PET-MAD-S 1.6 (machine-learned potential) gives AgInCuSn in Pm, No. 6 (remark: doubtful: it relaxed to a cell whose proportions differ from the given one's by over 8%) a cell volume per atom of 20.0 Å³/atom.
HSE06 predicts that a two-dimensional structure of Sb2OS2 (+1.2% in-plane uniaxial strain perpendicular to the shortest lattice vector) has an IP of 5.92 eV.
PBEsol predicts that W6RhPt in P4/mmm has a calculated band gap Eg of 0.00 eV.
PBE predicts that BaPbSn2O6 in Amm2, No. 38 (under biaxial strain of +3% in the (001) plane) has a calculated band gap Eg of 0.21 eV.
PBE gives In2NSb in P-4m2 a ρ of 6.122 g/cm3, a mean nearest-neighbour distance of 2.413 angstrom, a lattice parameter along the a axis of 3.949 angstrom, a unit cell dimension c of 6.356 angstrom and a N-site bond length averaged over the 4 nearest neighbours of 2.263 angstrom.
HSE06@PBE gives YInAl2O6 in R32, No. 155 a calculated band gap Eg of 3.95 eV.
HSE06 gives Hf2ZrVTe8 in P-3m1, No. 164 a calculated band gap Eg of 0.00 eV.
PBE gives Ta2NbMo2C5 in I4/mmm, No. 139 (under biaxial strain of -3% in the (001) plane) a (001) out-of-plane strain of 1.307 %.
LDA gives InGa3Se3S in P3m1, No. 156 (under biaxial strain of +0.8% in the (0001) plane) a cell volume per atom of 24.2 Å³/atom.
SCAN predicts that Li2AuSn in F-43m has an electronic DOS in a window of about ±0.2 eV centered on the Fermi energy of 0.236 states/eV per atom and a ⟨vF⟩ of 11.06 10⁵ m/s.
PBE gives KScHf2O6 in Amm2, No. 38 (P = 5 GPa) a cell volume per atom of 13.5 Å³/atom.
rev-vdW-DF2 predicts that MnPS3 in C2/m, No. 12 (under biaxial strain of +2% in the (001) plane) has a cell volume per atom of 20.6 Å³/atom.
HSE06 gives a two-dimensional structure of PbSnSe2Te (remark: doubtful: this k-mesh is coarse for a metal) an E_vac − EF of 6.15 eV.
LDA gives Cd2Zn3S3Se2 in R3m (-0.8% biaxial strain in the (0001) plane) a conduction-band effective mass of 0.11 m0.
MACE-MPA-0 (machine-learned potential) predicts that Mn3ZnO4 in R-3m, No. 166 has a lowest optical phonon frequency at Γ (imaginary shown as negative) of 85.07 cm⁻¹.
PBE gives ScPt3 in Pm-3m, No. 221 (with the lattice vectors of YPt3) a calculated band gap Eg of 0.00 eV.
mBJ predicts that smithsonite (ZnCO3) in R-3c (+1.5% biaxial strain in the (10-10) plane) has a conduction-band effective mass of 0.87 m0.
HSE06@PBE gives RbNbO3 in Pm, No. 6 (with the lattice vectors of KNbO3) a calculated band gap Eg of 3.78 eV.
PBEsol predicts that Zr2FeBiTe2 in P-4m2, No. 115 (+3% biaxial strain parallel to (001), zero out-of-plane strain) (remark: doubtful) has an E_strain of 23.99 meV atom⁻¹.
PBEsol predicts that Cs3LuBr6 in Fm-3m has a conduction-band effective mass of 0.37 m0.
PBEsol predicts that Al3V2As3 in R32, No. 155 (magnetic moments reversed on every other (10-11) plane) has a cell volume per atom of 15.2 Å³/atom.
PBE gives AgAs2 in I4/mcm, No. 140 an electronic DOS in a window of about ±0.2 eV centered on the Fermi energy of 0.378 states/eV per atom and an energy per atom referenced to the Pnnm structure of 118.7 meV atom⁻¹.
PBE predicts that AgPd in P3m1, No. 156 (under biaxial strain of -1.2% in the (11-20) plane) has a cell volume per atom of 16.3 Å³/atom.
SCAN gives Sn2GeSiO6 in R3, No. 146 a calculated minimum direct band gap of 3.330 eV.
r²SCAN predicts that In4TeSe2S in Cm, No. 8 has a hole conductivity effective mass (directional harmonic mean) of 0.336 m0.
When unstrained ScCuS2 (P3m1) is measured, the volume is 18.40 Å³/atom (diffraction). PBEsol gives ScCuS2 in P3m1, No. 156 (uniaxial [0001] strain of -1.6%) a cell volume per atom of 17.4 Å³/atom.
LDA predicts that Ag5CuSn6 in P-3m1, No. 164 (under biaxial strain of -1.5% in the (0001) plane) has a lattice parameter along the a axis of 4.179 angstrom, a unit cell dimension c of 16.30 angstrom, a ρ of 8.858 g/cm3, a mean nearest-neighbour distance of 2.714 angstrom, a shortest Sn nearest-neighbour distance of 2.671 angstrom and a maximum distance from Sn to its first-shell neighbors of 2.815 angstrom.
HSE06@PBE gives Ca4AsBiO in I4mm, No. 107 a calculated minimum direct band gap of 2.135 eV.
PBE predicts that La3AlC in Pm-3m, No. 221 has a formation enthalpy of -0.22 eV per atom.
vdW-DF-cx gives Bi2FeAlO6 in R3 (+3% biaxial strain in the (0001) plane) (remark: not the ground state) a calculated band gap Eg of 0.77 eV.
GW (G0W0@PBE) predicts that Ca3S2Se in P-6m2, No. 187 has a calculated band gap Eg of 3.38 eV.
PBEsol gives ZrTiS4 in I-4m2, No. 119 (under biaxial strain of +1% in the (110) plane) a cell volume per atom of 21.3 Å³/atom.